Relaxed structures from a DFT study of C on Al's site in AlAs (F-43m)

They can include metastable forms and reference structures, such as a clean host or a free molecule. Learned potentials proposed many of the starting structures, and made any amorphous part.

A periodic cell (Al26As27C, charge -3), relaxed in r2SCAN with forces of up to 0.40 eV/Å left:
54
Lattice="-8.5181 0 8.5181 0 8.5181 8.5181 -8.5181 8.5181 0" pbc="T T T"
As -4.294 4.288 4.237
As -7.126 7.153 4.159
As -9.962 9.969 4.205
Al -5.802 5.672 5.622
Al -8.538 8.534 5.625
Al -2.862 2.849 5.657
Al -2.491 8.284 6.247
As -7.112 4.229 7.104
As -4.429 7.014 7.1
As -9.931 7.115 7.092
As -12.79 9.953 7.09
As -7.114 9.956 7.065
As -9.964 12.807 7.068
C -1.168 7.976 7.723
Al -14.179 5.825 8.359
Al -11.294 2.84 8.505
Al -2.988 5.607 8.502
Al -8.535 5.656 8.521
Al -11.374 8.532 8.523
Al -5.746 8.494 8.512
Al -8.535 11.391 8.494
Al -14.281 11.262 8.597
As -10.083 15.778 9.572
As -7.072 12.863 9.832
As -15.705 9.821 9.907
As -9.923 9.946 9.946
As -4.313 9.982 9.871
As -9.935 4.286 10.005
As -12.788 7.141 9.966
As -7.114 7.066 9.972
As -12.793 12.668 9.983
Al -8.557 14.358 11.125
Al -2.845 8.545 11.231
Al -16.926 11.339 11.335
Al -5.721 11.399 11.309
Al -11.346 5.749 11.393
Al -8.522 8.509 11.396
Al -14.134 8.695 11.404
Al -14.161 14.157 11.382
Al -11.361 11.287 11.468
As -9.846 12.8 12.711
As -12.692 15.624 12.717
As -7.026 9.897 12.777
As -15.573 12.764 12.832
As -9.901 7.108 12.854
As -12.556 9.781 13.017
Al -8.484 11.248 14.232
Al -14.083 11.313 14.175
Al -11.307 14.177 14.151
Al -16.926 14.258 14.264
Al -14.159 16.899 14.254
As -12.716 12.787 15.614
As -15.733 15.81 15.709
As -9.538 9.985 16.053

A periodic cell (Al26As27C, charge -3, net moment 2 μB), relaxed in r2SCAN with forces of up to 0.34 eV/Å left:
54
Lattice="-8.5181 0 8.5181 0 8.5181 8.5181 -8.5181 8.5181 0" pbc="T T T"
Al -2.832 2.842 0.059
As -4.282 4.285 4.236
As -7.108 7.134 4.198
As -9.934 9.941 4.228
Al -8.474 2.816 5.695
Al -2.845 2.842 5.651
Al -5.732 5.703 5.653
Al -8.514 8.517 5.655
Al -2.508 8.32 6.044
As -7.058 4.246 7.112
As -4.33 7.041 7.12
As -9.927 7.096 7.11
As -12.783 9.948 7.087
As -7.102 9.94 7.106
As -9.958 12.805 7.07
C -1.182 8.102 7.491
Al -8.51 5.648 8.526
Al -11.379 8.516 8.522
Al -5.687 8.497 8.528
Al -8.536 11.395 8.507
Al -14.219 11.3 8.615
Al -11.375 14.206 8.567
As -9.899 15.826 9.625
As -12.82 7.127 9.938
As -15.692 9.842 9.852
As -9.934 9.938 9.94
As -7.141 12.858 9.914
As -9.922 4.264 9.99
As -7.079 7.057 9.965
As -4.276 9.928 9.961
As -12.734 12.719 9.99
Al -8.66 14.357 11.245
Al -11.365 5.718 11.337
Al -16.929 11.305 11.32
Al -5.721 11.393 11.321
Al -11.278 16.952 11.29
Al -8.508 8.503 11.358
Al -14.177 8.668 11.373
Al -14.153 14.147 11.398
Al -11.353 11.289 11.47
As -9.9 7.067 12.746
As -7.065 9.922 12.774
As -15.573 12.729 12.813
As -9.883 12.777 12.784
As -12.736 15.608 12.786
As -12.593 9.781 12.971
Al -14.102 11.294 14.196
Al -16.959 14.227 14.208
Al -11.341 14.156 14.212
Al -14.222 16.949 14.252
As -12.779 12.781 15.665
As -15.803 15.782 15.67
As -9.709 10.06 15.873
Al -14.29 14.318 16.934
